Compound, Symmetry, System, measured, Functional, Remark, Calculated band gap [eV]
Ni2CuSn, Fm-3m, "-3% biaxial strain in the (111) plane, other dimensions held", -, PBEsol, -, 0.00
PdGaSn, R3m, -, -, r2SCAN, -, 0.00
Sc2Fe2Al, "Immm, No. 71", -, -, HSE06, -, 0.00
Rb3TaSeTe3, R3m, -, -, revM11, -, 6.38
Mn2CP2O2, "C2/m, No. 12", -, -, PBEsol+DMFT, -, 0.00
La4PdO7, "C2/m, No. 12", -0.5% uniaxial strain along [001], -, HSE06, -, 2.22
Mg2MnN3, "P-1, No. 2", -, -, PBEsol, doubtful: the gap is so narrow that the bands may be crossed or inverted, 0.08
Y6Au4AlGa, "Fmmm, No. 69", -, -, r2SCAN, -, 0.00
C10H22MnN4O16P4, "P-1, No. 2", at 2.5 GPa, -, HSE06, -, 4.60
Ti4RuAu, "P4/mmm, No. 123", "+3.6% uniaxial strain along [001], other dimensions held", -, PBEsol, -, 0.00
LiSr2AgP2, "P-6m2, No. 187", -, -, r2SCAN, -, 0.94
Ir3Co, "I4/mmm, No. 139", -2% uniaxial strain along [001], -, PBEsol, -, 0.00
In4Ga2P3As3, "P-4m2, No. 115", -, -, HSE06, -, 1.08
La2TiZnAs2O2, "P-4m2, No. 115", +1.5% uniaxial strain along [100], -, HSE06, -, 0.00
HfPd, "Pmma, No. 51", on the lattice of TiPd, -, HSE12s, -, 0.00
Y2RePt3Si4, P-4m2, +1.5% biaxial strain in the (001) plane, -, HISS, -, 0.00
SrCd5Bi4, "P-3m1, No. 164", -, -, mTASK, -, 0.00
MgAl2SnO6, "P-3m1, No. 164", at 1.5 GPa, -, HSE06+D3, -, 1.66
Rb2GeBr3Cl2I, "P1, No. 1", -, -, HSE06, -, 1.10
Ni3Au2Zn3, P-4m2, "+1.5% uniaxial strain along [001], other dimensions held", -, WC, -, 0.00
HfO3, "Cmcm, No. 63", "+1% biaxial strain in the (010) plane, other dimensions held", -, r2SCAN+D3(BJ), -, 3.56
CaAg2GeSSe3, "P1, No. 1", -, -, HSE06, -, 0.72
Mg4La4Li3CdIn4, "P-43m, No. 215", -, -, HSE06, -, 0.00
Eu2MgZnAl6, "C222, No. 21", -, -, HSE06, -, 0.00
columbite-type tin dioxide, -, -3% biaxial strain in the (100) plane, "SnO2 (Pbcn): band gap 3.74 eV (film, optical transmission)", SOGGA, -, 1.40
La2SnBr2, "R-3m, No. 166", +1% biaxial strain in the (0001) plane, -, HSE06+D3, -, 0.62
Hf2MoSe4Te2, P-6m2, -, -, HSE06, -, 0.00
KSrCO3F, "P-6m2, No. 187", -, "optical gap 6.36 eV (single crystal, UV transmission cut-off wavelength)", GW (G0W0 from PBE), -, 6.80
C17H10N5O8Se4, "P-1, No. 2", -, -, r2SCAN+D3(BJ), -, 0.90
WMoS3Te, -, "sheet, +1.6% biaxial strain in its plane", -, HSE06@PBE, -, 1.56
W2MoSe6, "P-6m2, No. 187", -, -, GW (G0W0 from HSE06), -, 1.59
BaPt3Cu2, P6/mmm, "+2.4% uniaxial strain along [0001], other dimensions held", -, LDA, -, 0.00